DFT results

Calculations on InBN2 (R-3m) with PET-OMat-S (machine-learned potential) (remark: without LO-TO splitting) yield an ω$_{max}$(Γ) of 623 1/cm.
Experimentally, RbI (Fm-3m) has a highest zone-centre phonon of 76 cm⁻¹ (film, far-infrared transmission). With DFT-PBE, we obtain for CsCl-type RbI (-1% biaxial strain in the (001) plane) (remark: without LO-TO splitting) an ω$_{max}$(Γ) of 53 1/cm.
Calculations on BaCaRu$_2$O$_6$ (I$\bar{4}$2m) with MACE-MPA-0 (machine-learned potential) (remark: without LO-TO splitting) yield an ω$_{max}$(Γ) of 582 1/cm.
As measured, Si0.5Ge0.5 (diamond-type random alloy, Fd-3m) has a highest zone-centre phonon of 490 cm⁻¹ (film, 300 K, Raman scattering). With rev-vdW-DF2, we obtain for zinc-blende SiGe (remark: without LO-TO splitting) an ω$_{max}$(Γ) of 400 1/cm.